Simulation summary

1. Mn2PtPd (No. 47): DFT-PBE (remark: not the ground state) D(E) averaged from about 0.2 eV below to about 0.2 eV above EF 0.394 states/eV per atom, spin polarization near the Fermi level -30.69 %, max. atomic spin moment ms 3.916 μ_B; vs measured: Mn2PtPd (alloy, P4/mmm): ordered moment = 4.09 μB (for Mn, 296 K, neutron powder diffraction)
2. Ca2Ga2O5 (No. 46): HSE06+D3(BJ)-ATM calculated band gap 3.75 eV
3. Ta3N5 (tritantalum pentanitride) (No. 63), -2% biaxial strain in the (001) plane: HSE06@PBE calculated minimum direct energy gap 2.673 eV
4. Si2CN4 (No. 41): PBE+D3(BJ) CBM effective mass 0.85 m₀